Simulation summary

According to r²SCAN, InAl6P7 (R3m) (+2% uniaxial strain along [11-20], other dimensions held) has an electron effective mass m* of 0.35 m₀.
At the GGA-PBEsol level, ordered ZnAlSi0.5Ge0.5O4F (C2) shows a computed minimum direct energy gap of 3.272 eV.
According to PET-OMat-S (machine-learned potential), ordered Hf1.5Ti0.5Fe (Amm2) has a lowest optical phonon frequency at Γ (imaginary shown as negative) of 104.5 cm-1.
At the r²SCAN level, hafnium chromium aluminum carbide (Hf2Cr2AlC3) (P6_3/mmc) shows a net spin moment of 0.50 μB/atom.
According to r²SCAN, AgCuTeO4 (I-4) (remark: doubtful: two programs disagree under PBEsol) has a unit-cell parameter c of 5.949 Å and an average distance from the Te site to its 4 nearest neighbors of 1.865 Å.
According to CHGNet 0.3.0 (machine-learned potential), zinc nitride (ZnN6) (C2) ((010)-plane biaxial strain: +0.8%) has an average volume per atom of 15.5 Å³/atom.
According to HSE, ditungsten boride (I4/mcm) (uniaxially strained by -2.25% along [001]) has an average volume per atom of 12.1 Å³/atom. In the lab, unstrained W2B (I4/mcm) shows a volume of 12.26 Å³/atom (diffraction).
At the GGA-PBEsol level, Ta8Hg (I4/mmm) (+0.8% uniaxial strain along [110]) shows a D(E) averaged from about 0.2 eV below to about 0.2 eV above E_F of 0.830 states/eV per atom, a strain energy of 0.695 meV atom⁻¹ and a uniaxial stress (tension positive) of 1.617 GPa.
According to SevenNet-l3i5 (machine-learned potential), ordered Si0.5Ge0.5S2 (I-4) ((100)-plane biaxial strain: -2%) has a strain energy of 3.422 meV atom⁻¹ and an avg. in-plane stress (+ = tension) of -1.153 GPa.
At the HSE level, the Mo-Ru-Ni compound MoRu2Ni (P4/mmm) (lattice parameters set to NbRu2Ni values) shows a net spin moment of 0.00 μB/atom.
At the mBEEF level, the Ni-Cu compound Ni2Cu7 (P-31m) (remark: doubtful: it includes the strain energy of another functional's geometry) shows a formation energy per atom of 0.02 eV/atom.
At the GGA-PBEsol level, the Ta-Nb-Mo compound Ta2NbMo3 (I4/mmm) ((001)-plane biaxial strain: -2.25%) shows a D(E) averaged from about 0.4 eV below to about 0.4 eV above E_F of 0.668 states/eV per atom, a strain energy of 25.05 meV atom⁻¹ and an avg. in-plane stress (+ = tension) of -10.91 GPa.